First-principles data

1. CaZn2As2 (P-3m1): r²SCAN+rVV10 shear modulus 42 GPa, Young's modulus 104 GPa
2. Na3Bi2O6 (P2/c): r²SCANh calculated least direct gap 1.44 eV, density 6.11 g/cm³, energy above competing phases 40 meV/atom
3. rhombohedral Lu₂(CN₂)₃ (lutetium carbodiimide) (R3̄c, no. 167): r2SCAN meta-GGA volume 15.2 Å³/atom [measured: volume 15.13 Å³/atom (293 K, diffraction)]
4. tetragonal ordered Sn₀.₂₅Ge₀.₇₅ (I4̄2d, no. 122): HSE06 hybrid DFT formation energy 0.03 eV/atom
5. tetragonal Tl₃Pd₁₂Ta (P4/mmm, no. 123): r2SCAN meta-GGA magnetic moment 0.00 μB/atom
6. tetragonal Zr₂BaGeO(001) surface (P4/nmm, no. 129): r2SCAN meta-GGA work function 2.90 eV
7. monoclinic ordered CsSe₀.₅S₀.₅ (P2₁/c, no. 14): r²SCAN+rVV10 volume 39.4 Å³/atom
8. hexagonal ordered W₀.₇₅Mo₀.₂₅Se₂ (P6̄m2, no. 187): r²SCAN+rVV10 volume 20.7 Å³/atom
9. Cu9O8(O2) (P21/c): r²SCAN+U+rVV10 volume 10.2 Å³/atom
10. MnP-type MoAs (Pnma): HSE06 hybrid DFT calculated band gap 0.00 eV
11. rhombohedral Ta₄Mn₄Cu₂O₁₅ (R3̄c, no. 167): r²SCAN+U volume 12.0 Å³/atom
12. RbBa2Pt8 (Cm), (11-1) surface: r2SCAN meta-GGA surface energy 1.01 J/m2
13. cubic Ni₆Mg₂C (Fm3̄m, no. 225): r2SCAN meta-GGA density 6.94 g/cm³, energy above competing phases -64 meV/atom, cohesive energy 4.51 eV/atom, states at Fermi level 0.09 per eV per atom
14. HfV2N3 (Immm): r2SCAN meta-GGA magnetic moment 0.00 μB/atom
15. trigonal Ni₆O₇(0001) surface (P3̄m1, no. 164): r²SCAN+U surface energy 1.42 J/m2
16. orthorhombic Sn₂Ag₂SrCl₈ (Pnn2, no. 34): r²SCAN+rVV10 volume 27.3 Å³/atom
17. tetragonal ZnCuNaSiS₄(101) surface (I4̄, no. 82): r2SCAN meta-GGA (remark: may be polar) surface energy 0.42 J/m2
18. triclinic Bi₅As₁₁O₂₃ (P1, no. 1): r²SCAN+rVV10 shear modulus 20 GPa, Young's modulus 49 GPa
19. BeAl2Si2O8 (I41/acd), (211) surface: r2SCAN meta-GGA surface energy 1.82 J/m2
20. monoclinic BiNbO₄ (bismuth niobate) (P2/c, no. 13), (010) face: r2SCAN meta-GGA surface energy 0.55 J/m2
21. orthorhombic Ni₉Co₁₂Te₄ (Cmcm, no. 63): r2SCAN meta-GGA calculated band gap 0.00 eV
22. Ba6Ti3Te2O18 (Imm2): r2SCAN meta-GGA volume 14.4 Å³/atom
23. Ti2NbWC4 (P63/mmc): r2SCAN meta-GGA formation energy -0.71 eV/atom
24. triclinic PdAgF₆ (P1̄, no. 2): HSE06 hybrid DFT calculated least direct gap 2.37 eV
25. Hf10Ga3Pb2C6 (P-6m2): r2SCAN meta-GGA density 11.77 g/cm³, energy above competing phases 29 meV/atom, cohesive energy 6.70 eV/atom, states at Fermi level 0.29 per eV per atom
26. LiTlBa2Mg4W2O8(PO4)4 (R3): r²SCAN+rVV10 volume 12.5 Å³/atom
27. tetragonal ordered AlSb₀.₂As₀.₈ (I4̄, no. 82): r²SCAN+rVV10 shear modulus 42 GPa, Young's modulus 105 GPa
28. rhombohedral Ni₁₇Y₂ (R3̄m, no. 166): r2SCAN meta-GGA volume 12.2 Å³/atom
29. monoclinic WTa₃₅N₁₈(010) surface (Cm, no. 8): r2SCAN meta-GGA surface energy 3.03 J/m2
30. Rh5Ge3 (Pbam): r2SCAN meta-GGA volume 14.2 Å³/atom
31. TeO2 (I41/a): DFT (PBEsol) formation energy -1.03 eV/atom [measured: TeO2 (P41212): formation enthalpy -77.58 kcal/mol, or -1.121 eV/atom (291 K)]
32. hexagonal Ti₁₆Hf₈CsC₁₆S₁₂ (P6̄m2, no. 187): r2SCAN meta-GGA formation energy -1.27 eV/atom